Computed values

hexagonal lutetium hafnium nitride (LuHfN) (space group P-6m2); r2SCAN meta-GGA; volume per atom: 16.6 Å³/atom
rhombohedral potassium lanthanum oxide (KLaO2) (space group R-3m), under an applied pressure of 2.5 GPa; AM05; volume per atom: 17.8 Å³/atom; vs observed: KLaO2 (R-3m) at ambient pressure: volume 18.49 Å³/atom (diffraction)
hexagonal vanadium iron antimonide (VFeSb) (space group P6_3/mmc); DFT (PBEsol); volume per atom: 14.1 Å³/atom
tetragonal W-Mo-Al compound W2MoAl (space group P4_2/mmc); EAM (force field); volume per atom: 16.7 Å³/atom